Formula	Space group	System	Theory	Remark	Result	observed
KNbO3	Pm-3m	at 12 GPa	WC	doubtful	directionally averaged hole effective mass (harmonic mean) 1.394 m₀	-
triclinic ReTe$_{2}$Cl$_{12}$	P-1, no. 2	uniaxial [001] strain of +1.2%	rev-vdW-DF2	-	maximum spin magnetic moment on a single atom 2.190 μB; strain energy per atom 0.070 meV atom⁻¹; stress along the uniaxial loading direction (positive for tension) 0.226 GPa	-
SnGe2SSe2	Imm2	-	PBEsol	-	ΔE$_{f}$ -0.3 eV atom⁻¹	-
orthorhombic Co$_{2}$Ni$_{3}$Si$_{10}$	Immm, no. 71	-	LDA	-	density of states within about 0.4 eV of the Fermi energy 0.179 states/eV per atom	-
PbZn5Se2Te4	P3m1	-	HSE06	-	crystallographic density D$_{x}$ 5.692 g/cm³; mean distance to the closest neighbouring atom 2.618 Å; lattice parameter along the a axis 4.256 Å; c-axis lattice parameter 22.36 Å; average of the 4 shortest interatomic distances from the Pb site 3.113 Å	-
BaSrAg2PSb	Imm2	-	SevenNet-0 (machine-learned potential)	-	lowest q = 0 optical phonon frequency ν$_{opt}$ (minus sign if imaginary) 38.76 cm-1	-
orthorhombic C$_{3}$H$_{20}$N$_{4}$S$_{10}$	Fmm2, no. 42	at p = 1.5 GPa	rVV10	-	atomic volume 13 Å³/atom	-
monoclinic ordered Zr$_{0.5}$Ti$_{0.5}$O$_{2}$	P2$_{1}$, no. 4	under +2.25% shear between [010] and [001]	PET-OMAD-S (machine-learned potential)	-	strain energy per atom 1.278 meV atom⁻¹; tangential stress 1.824 GPa	-
monoclinic V$_{2}$GeO$_{6}$	C2/m, no. 12	FM state	PBEsol	-	theoretical electronic band gap 0.0 eV	-
orthorhombic Y$_{4}$Sb$_{3}$Se	Pmm2, no. 25	-	WC	-	density of states within about 0.2 eV of the Fermi energy 0.361 states/eV per atom	-
monoclinic CsCr$_{5}$Se$_{8}$	C2/m, no. 12	at p = 0.5 GPa	PBEsol	-	maximum spin magnetic moment on a single atom 2.948 μB	-
monoclinic Ni$_{3}$AgSn$_{2}$Sb	Cm, no. 8	+3% (100) biaxial strain, out-of-plane dimension fixed	HISS	-	density of states within about 0.2 eV of the Fermi energy 0.281 states/eV per atom; strain energy per atom 22.69 meV atom⁻¹; ⟨σ$_{∥}$⟩ (tension positive) 6.598 GPa	-
orthorhombic Ti$_{3}$Ir$_{2}$NiGa$_{2}$Si	Amm2, no. 38	-	SevenNet-l3i5 (machine-learned potential)	-	atomic volume 14 Å³/atom	-
tetragonal CaMnRuSi$_{2}$	I-4m2, no. 119	spin-parallel state	LDA	-	net spin moment 0.4 μB/atom	-
TiVGe2	Pmm2	+3% biaxial strain in the (100) plane	r2SCAN	-	lattice parameter along the a axis 2.845 Å; b-axis lattice constant 4.225 Å; c-axis lattice parameter 5.194 Å; crystallographic density D$_{x}$ 6.493 g/cm³; mean distance to the closest neighbouring atom 2.692 Å; shortest center-to-vertex distance in the V coordination polyhedron 2.680 Å	-
orthorhombic PbRuO$_{3}$	Pnma, no. 62	at p = 2 GPa	HSE06	doubtful	atomic volume 12 Å³/atom	-
trigonal Mg$_{6}$MnAs$_{2}$	P3, no. 143	-	MACE-MPA-0 (machine-learned potential)	-	transverse acoustic velocity v$_{T}$ in polycrystalline form 2.038 km s⁻¹; θ$_{D}$ from the mean sound velocity 249.9 K	-
tetragonal BaAl$_{2}$ZrO$_{6}$	P4/mmm, no. 123	-	PBEsol	-	crystallographic density D$_{x}$ 5.997 g/cm³; mean distance to the closest neighbouring atom 2.001 Å; lattice parameter along the a axis 3.746 Å; c-axis lattice parameter 7.470 Å; average of the 12 shortest interatomic distances from the Ba site 2.786 Å	-
C6H14Cl4CoP2	P21/c	-	r2SCAN+D3(BJ)	-	maximum spin magnetic moment on a single atom 2.534 μB	-
cubic CsPbBr$_{3}$	-	-	PBEsol	-	K$_{0}$ 21 GPa	CsPbBr3 (orthorhombic perovskite, Pnma): bulk modulus 17.5 GPa (300 K, high-pressure synchrotron powder XRD)
tetragonal Zr$_{9}$Pd$_{11}$	I4/m, no. 87	-	PBEsol	-	atomic volume 18 Å³/atom	-
tetragonal ZrAu$_{4}$	I4/m, no. 87	-1% biaxial strain parallel to (001)	HSEsol+SOC	-	density of states within about 0.2 eV of the Fermi energy 0.271 states/eV per atom; strain energy per atom 1.464 meV atom⁻¹; ⟨σ$_{∥}$⟩ (tension positive) -1.284 GPa	-
triclinic C$_{20}$H$_{16}$Br$_{2}$	P-1, no. 2	-0.75% biaxial strain parallel to (001)	HSE06+D3	doubtful	directionally averaged hole effective mass (harmonic mean) 6.381 m₀	-
Pt2Si	P-62m	+2.25% shear strain between [0001] and [1-100]	r2SCAN	-	mean distance to the closest neighbouring atom 2.413 Å; shortest center-to-vertex distance in the Pt coordination polyhedron 2.366 Å; longest Pt–neighbour distance in the first coordination sphere 2.892 Å	-